Computed values

Task: estimate the PBEsol result for Mg2BaP2 (#164) (remark: without LO-TO splitting).
Answer: maximum zone-center phonon frequency (no LO-TO splitting) 302 1/cm

Q: What does PBEsol give for Al2LuLaO6 (#44) (remark: without LO-TO splitting)?
A: The maximum zone-center phonon frequency (no LO-TO splitting) is 746 1/cm.

Task: estimate the PET-OMat-S (machine-learned potential) result for In6WTi (#12) (remark: without LO-TO splitting).
Answer: maximum zone-center phonon frequency (no LO-TO splitting) 176 1/cm

Task: estimate the PET-OMat-S (machine-learned potential) result for W3Zr2N5 (#166) (remark: without LO-TO splitting).
Answer: maximum zone-center phonon frequency (no LO-TO splitting) 538 1/cm

Task: estimate the LDA result for PbCdSTe (#160) (remark: without LO-TO splitting).
Answer: maximum zone-center phonon frequency (no LO-TO splitting) 189 1/cm

Q: What does rev-vdW-DF2 give for HgCl2 (R-3m) (remark: without LO-TO splitting)?
A: The maximum zone-center phonon frequency (no LO-TO splitting) is 210 1/cm.

Task: estimate the SevenNet-0 (machine-learned potential) result for InBNP (P3m1) (remark: without LO-TO splitting).
Answer: maximum zone-center phonon frequency (no LO-TO splitting) 780 1/cm

Q: What does PBEsol give for BaSe3 (#113) (biaxially strained by +2.25% in the (001) plane, cell otherwise fixed) (remark: without LO-TO splitting)?
A: The maximum zone-center phonon frequency (no LO-TO splitting) is 239 1/cm.

Q: What does MACE-MPA-0 (machine-learned potential) give for Sn4Ge3C3 (#44) (remark: doubtful: it relaxed to a cell whose proportions differ from the given one's by over 8%; without LO-TO splitting)?
A: The maximum zone-center phonon frequency (no LO-TO splitting) is 479 1/cm.

Q: What does MACE-MPA-0 (machine-learned potential) give for ZrAg2BaTe4 (#35) (pressurized to 1 GPa) (remark: without LO-TO splitting)?
A: The maximum zone-center phonon frequency (no LO-TO splitting) is 226 1/cm.

Task: estimate the SevenNet-l3i5 (machine-learned potential) result for Ti2SrPbO6 (#187) (remark: without LO-TO splitting).
Answer: maximum zone-center phonon frequency (no LO-TO splitting) 680 1/cm

Task: estimate the PBEsol result for a nanosheet of FeBrCl (remark: without LO-TO splitting).
Answer: maximum zone-center phonon frequency (no LO-TO splitting) 271 1/cm

Q: What does Stillinger-Weber (force field) give for a nanosheet of MoTe2 (uniaxial strain εyy = +0.8%, y in-plane and ⊥ shortest lattice vector) (remark: without LO-TO splitting)?
A: The maximum zone-center phonon frequency (no LO-TO splitting) is 331 1/cm.

Q: What does PBE give for Sn (I4/mmm) (remark: without LO-TO splitting)?
A: The maximum zone-center phonon frequency (no LO-TO splitting) is 189 1/cm.
In experiments on Sn (β-Sn, I41/amd), the highest zone-centre phonon is 126.6 cm⁻¹ (Γ5 mode, zero-pressure value of fit to pressure data, Raman spectroscopy).

Task: estimate the RPBE+D3 result for LiCl (P63/mmc) (remark: without LO-TO splitting).
Answer: maximum zone-center phonon frequency (no LO-TO splitting) 419 1/cm
In experiments on LiCl (Fm-3m), the highest zone-centre phonon is 201 cm⁻¹ (film, far-infrared transmission).

Task: estimate the PET-MAD-S 1.6 (machine-learned potential) result for MoSi2-type Hf2Cu (I4/mmm) (-1.2% uniaxial strain along [001]) (remark: without LO-TO splitting).
Answer: maximum zone-center phonon frequency (no LO-TO splitting) 161 1/cm

Task: estimate the MACE-MPA-0 (machine-learned potential) result for YTe (#187) (remark: without LO-TO splitting).
Answer: maximum zone-center phonon frequency (no LO-TO splitting) 145 1/cm

Task: estimate the r²SCAN result for anatase TiO2 (remark: without LO-TO splitting).
Answer: maximum zone-center phonon frequency (no LO-TO splitting) 639 1/cm
Measurements on it find a highest zone-centre phonon of 639 cm⁻¹ (anatase, powder, Raman).

Q: What does PW91 give for rock-salt HfC (remark: without LO-TO splitting)?
A: The maximum zone-center phonon frequency (no LO-TO splitting) is 424 1/cm.

Task: estimate the PBEsol result for Pb3SiO (#221) (remark: without LO-TO splitting).
Answer: maximum zone-center phonon frequency (no LO-TO splitting) 167 1/cm

Task: estimate the PBEsol result for BAlNSb (#25) (remark: without LO-TO splitting).
Answer: maximum zone-center phonon frequency (no LO-TO splitting) 887 1/cm

Task: estimate the PBE result for HfSnSi2O8 (I-4m2) (remark: without LO-TO splitting).
Answer: maximum zone-center phonon frequency (no LO-TO splitting) 969 1/cm

Task: estimate the PET-OMat-S (machine-learned potential) result for AlB2-type YB2 (P6/mmm) (remark: without LO-TO splitting).
Answer: maximum zone-center phonon frequency (no LO-TO splitting) 609 1/cm

Task: estimate the PBE+D3(BJ) result for 2H-SnS2 ([1-100] axis strained uniaxially by -2.4%) (remark: without LO-TO splitting).
Answer: maximum zone-center phonon frequency (no LO-TO splitting) 340 1/cm
Experimentally, unstrained SnS2 (P-3m1) has a highest zone-centre phonon of 339 cm⁻¹ (single crystal, room-temperature far-infrared reflectivity).